With r2SCAN+U, we obtain for Y16Ni15PoO56 (R-3m) a V/N of 11.0 Å3/atom.
Calculations on Y2O2(O2) (C2/m) with r2SCAN yield a V/N of 12.9 Å3/atom. Experiment gives Y2O2(O2) (P21/c) a volume of 17.16 Å³/atom (diffraction).
Calculations on K2W2O7 (P21/c) with r2SCANh yield a heat of formation of -2.37 eV per atom.
Calculations on Zr3PbB5 (P-3m1) with r2SCAN yield a heat of formation of -0.88 eV per atom.
Calculations on NASICON NaTi2(PO4)3 with r2SCAN yield a heat of formation of -2.78 eV per atom.
With r2SCANh, we obtain for CuMg12BS14 (P1) a mass per unit volume of 2.27 g/cm3 and a decomposition energy (negative if stable) of 78 meV atom⁻¹.
With r2SCAN, we obtain for Zr5Ge3 (zirconium germanide) (I4/mcm) a mass per unit volume of 7.13 g/cm3, a cohesive energy E_c of 5.83 eV per atom and a total DOS at the Fermi energy of 0.496 per eV per atom. Experiment gives Zr5Ge3 (Mn5Si3 type, P63/mcm) a density of 7.29 g/cm³ (x-ray density).
Calculations on the (101) surface of Y6ThSe8 (yttrium thorium selenide) (Cmmm) (slab: large) with r2SCAN yield a meta-GGA (r2SCAN) adsorption energy for *H of -0.18 eV.
Calculations on VCo2Cu (Fm-3m) with r2SCAN yield a mass per unit volume of 8.46 g/cm3, a cohesive energy E_c of 4.52 eV per atom and a total DOS at the Fermi energy of 0.566 per eV per atom.
With r2SCAN, we obtain for GdCu18In9Ga8O36 (P1) (remark: the magnetic order is undecided) a total magnetic moment per atom of 0.10 Bohr magnetons per atom.
Calculations on Y2Mo3N6 (yttrium molybdenum nitride) (P63/mcm) with r2SCANh yield a computed VBM–CBM gap of 0.64 eV.
With band alignment in G0W0 (on r2SCAN's bands), we obtain for the (110) surface of FrAt (Pm-3m) an ionisation potential of the most stable crystal face from one-shot GW of 6.62 eV and an electron affinity χ of the lowest-energy surface from G_0W_0 of 1.91 eV.